formula	symmetry	case	expt.	functional	remark	result
Al₃GaN₄	#31	-	-	BEEF-vdW	-	average volume per atom 10.9 A^3/atom
wolframite-type MoNiO₄	-	-1.2% uniaxial strain along [100]	-	PET-OMat-S (machine-learned potential)	not the ground state	strain energy 0.732 meV per atom; uniaxial tensile stress (negative in compression) -1.799 GPa
NiCuCa₂Ge₂	#115	-	-	HSE	-	average volume per atom 19.8 A^3/atom
Al₂Os₂NdB	#123	-	-	DFT-LDA	-	electronic DOS in a window of about ±0.2 eV centered on the Fermi energy 2.431 states/eV per atom; spin polarisation near the Fermi level 85.76 %; largest atomic spin magnetic moment 3.196 μB
PbSr₄S₅	#87	-	-	GLLB-SC	-	electron effective mass m* 0.33 mₑ
stannite CdCu₂GeTe₄	-	on the lattice of Cu2ZnGeTe4	-	MN15	-	calculated bandgap 2.15 eV
SnIn₂GeTe₆	#157	-	-	BEEF-vdW	-	heat of formation -0.19 eV/atom
L12 Ni₃Cr	-	-	-	GGA-PBEsol	-	wavenumber of the lowest-lying optical phonon at the Brillouin zone centre (negative if imaginary) 218.9 cm⁻¹
ZrHfGe₂O₈	#8	at 15 GPa	-	r²SCAN	-	distance from O to its farthest first-shell neighbor 2.142 Å; volumetric strain -6.618 %
GaAuSe₂	#121	-	-	r2SCAN+D3(BJ)	-	static dielectric constant ε0 9.9
BaPdAlGa	R3m	-	-	GGA-PBEsol	-	K0 57 GPa
hexagonal WC	P-6m2	+6.75% shear strain between [0001] and [11-20]	-	GGA-PBEsol	-	wavenumber of the lowest-lying optical phonon at the Brillouin zone centre (negative if imaginary) 507.4 cm⁻¹
Ga₂Co₃V	#65	-	-	r²SCAN	-	magnetic moment per atom 0.35 Bohr magnetons per atom
InSbTe₄	#12	-	-	GGA-PBEsol	-	wavenumber of the lowest-lying optical phonon at the Brillouin zone centre (negative if imaginary) 38.49 cm⁻¹
GaAs	#107	-	GaAs (F-43m): highest zone-centre phonon 267.5 cm⁻¹ (zone-centre TO phonon)	PET-OMat-S (machine-learned potential)	without LO-TO splitting	highest Γ-point phonon frequency 225 cm⁻¹
OsYGe₃	#107	-	-	OFR2	-	electronic DOS in a window of about ±0.2 eV centered on the Fermi energy 0.353 states/eV per atom
CdAt₃	#5	-	-	r²SCAN	-	wavenumber of the lowest-lying optical phonon at the Brillouin zone centre (negative if imaginary) 22.30 cm⁻¹; ε∞ (isotropic average) 5.358; long-wavelength index of refraction (isotropic average) 2.315
Na₃KO₂	#115	-	-	GGA-PBEsol	-	calculated bandgap 1.68 eV
CdCsSb	#129	on the lattice of CsCdAs	-	r²SCAN	-	electronic DOS in a window of about ±0.2 eV centered on the Fermi energy 0.051 states/eV per atom
Ru₄Sr₂Si₂AsP	#38	-3% uniaxial strain along [010]	-	GGA-PBEsol	-	average volume per atom 17.5 A^3/atom
wurtzite ZnO	#186	-1% uniaxial strain along [11-20]	unstrained ZnO (P63mc): volume 11.90 Å³/atom (298 K, diffraction)	HISS	-	average volume per atom 11.7 A^3/atom
AuBa₂P	#166	-	-	r²SCAN	-	average volume per atom 36.7 A^3/atom
B6N5Sb	Pmm2	-	-	GGA-PBEsol	without LO-TO splitting	highest Γ-point phonon frequency 1109 cm⁻¹
ZnHg₂PbTe₄	#160	-	-	r²SCAN	-	electron effective mass m* 0.10 mₑ